With HSE06, we obtain for Al4InSb5 (I-4, no. 82) a calculated energy gap of 1.75 eV. With HSEsol, we obtain for a (10-10) slab of In4Ag2PdBa (R-3m, no. 166) (4.0 Å film) a calculated energy gap of 0.00 eV. Calculations on a (110) slab of CaCl2-type platinum dioxide (9.5 Å film) with PBEsol yield a calculated energy gap of 0.00 eV. When PtO2 (P-3m1) is measured, the band gap is 1.8 eV (nanostructure, quoted from Jin et al.). Calculations on Y4RuSe3 (Cmmm) with OFR2 yield a calculated energy gap of 0.00 eV. With r²SCAN+SOC, we obtain for the (110) surface of LaRhGe (I41md) (7.6 Å film) a calculated energy gap of 0.00 eV. With HSE06+D3(BJ), we obtain for LuClBr2 (C2/m, no. 12) a calculated energy gap of 5.30 eV. Calculations on TeSe (P2_12_12_1, no. 19) with HSE06 yield a calculated energy gap of 0.00 eV. In the lab, Se0.5Te0.5 (alloy, P3121) shows an optical gap of 0.75 eV (approximate, nominal composition, optical absorption). Calculations on the (100) surface of AgCd2GaSe4 (I-42m) (9.0 Å film) with HISS yield a calculated energy gap of 2.21 eV. As measured, bulk AgCd2GaSe4 (phase not stated) has a band gap of 1.74 eV (77 K, approximate value).